Computed values

According to r²SCAN, La3Ni6Ga2 (Im-3m) has a volume per atom of 17.0 A^3/atom.
According to optB86b-vdW, monoclinic As3 Ge1 Si2 (C2/m) has a volume per atom of 23.0 A^3/atom.
At the HSE06 level, orthorhombic Hf1 O3 Sn1 (Amm2) shows a computed Eg^dir of 3.39 eV.
According to r2SCAN+rVV10, monoclinic Ag2 K1 Te2 (P2₁/m) has a volume per atom of 27.8 A^3/atom.
According to HSE06, triclinic Ca2 Ge2 O10 Ti1 Zr1 (P1̄) has a volume per atom of 12.7 A^3/atom.
At the r²SCAN level, A15 Nb₃Ge (remark: the magnetic order is undecided) shows a maximum local moment m_max of 0.09 Bohr magnetons, a magnetization of 0.09 T, an absolute value of the spin polarization at EF of 9 % and a lowest energy among non-FM spin configurations, referenced to FM of 1 meV per magnetic atom.
At the the study of doping limits (r2SCAN+rVV10, against HSE06's band edges) level, monoclinic In1 S4 Sb1 (P2/m) shows an n-type dopability limit below the conduction-band minimum (CBM) of -0.31 eV, a p-type doping limit relative to the valence band maximum of 0.65 eV and a lower of the n-type and p-type doping limits of -0.31 eV.
According to r2SCAN+U, rhombohedral F6 Ge1 Ni1 (R3̄) has a G of 41 GPa and a Young's modulus of elasticity of 92 GPa.
According to r²SCAN, the (711) orthorhombic Ni5 Pt2 surface (Cmmm) (remark: on (711), next to Ni and Pt) has an Ea(H₂* dissociation, r2SCAN) of 0.06 eV, a r2SCAN transition-state energy for H₂ dissociation of -0.21 eV and a r2SCAN dissociative adsorption energy of H₂ (adjacent fragments) of -0.92 eV.
At the r²SCAN level, orthorhombic In3 Sb3 Zr10 (Fmm2) shows a volumetric mass density of 7.51 g/cm^3, an energy relative to competing phases of 0 meV per atom, a crystal binding energy relative to isolated atoms of 5.09 eV atom⁻¹ and a DOS(EF) of 0.60 per eV per atom.
According to HSE06, monoclinic La1 O4 Y1 (Cm) has a computed bandgap energy of 5.52 eV.
At the r2SCAN+rVV10 level, monoclinic Os1 Si2 Th2 (C2/m) shows a volume per atom of 21.5 A^3/atom.
As measured, Cu2ZnSiSe4 (Pmn21) has a smallest direct gap of 2.35 eV (wurtz-stannite, 300 K). According to HSE06, Cu2ZnSiSe4 (Pmn21) has a computed Eg^dir of 1.68 eV.
According to r²SCAN, orthorhombic Ag1 S1 Sc3 (Pnma) has a magnetic moment of 0.00 μ_B/atom.
According to r²SCAN, hexagonal Ac1 N1 (P6₃mc) has a formation enthalpy of -1.29 eV atom⁻¹.
At the r²SCAN level, the (001) surface of MgIn2Te4 (I-4) shows a surface energy of 0.47 J/m².
According to r²SCAN, ThCoSn (P-62m) has a volumetric mass density of 10.80 g/cm^3, an energy relative to competing phases of -3 meV per atom, a crystal binding energy relative to isolated atoms of 5.08 eV atom⁻¹ and a DOS(EF) of 0.27 per eV per atom.
At the r2SCAN+rVV10 level, MnGe2Te4 (R-3m) shows an E_exfol of 20.9 meV/Å^2.
According to r²SCAN, the (100) tetragonal Be5 Ti4 Zr1 surface (P4/mmm) has a surface energy of 2.63 J/m².
At the r²SCAN level, a neutral N vacancy in SrAlSiN3 (P21) shows a change in net magnetic moment per vacancy of 1 Bohr magnetons.
In the lab, La2Sn2O7 (Fd-3m) shows a band gap of 4.5 eV (pyrochlore). At the HSE06 level, La₂Sn₂O₇ pyrochlore shows a computed Eg^dir of 4.40 eV and a computed band gap with SOC of 4.39 eV.
According to r²SCAN, the (021) orthorhombic Ca1 Sr1 Zn2 surface (Pmc2₁) has a surface energy of 0.62 J/m².
Experimentally, C1 Gd2 (R-3m) has a saturation moment per atom of 5.2 μB (anti-CdCl2-type layered rhombohedral, single crystal, 2 K, vibrating sample magnetometry). At the r2SCAN+rVV10 level, rhombohedral C1 Gd2 (R3̄m) shows a maximum local moment m_max of 7.09 Bohr magnetons, a magnetization of 2.60 T, an absolute value of the spin polarization at EF of 1 % and a lowest energy among non-FM spin configurations, referenced to FM of 41 meV per magnetic atom.
At the derived from HSE06, and from the study of doping limits (r2SCAN+rVV10, against HSE06's band edges) level, monoclinic Ga2 Te3 (Cc) shows a doping-limit window width of 1.39 eV.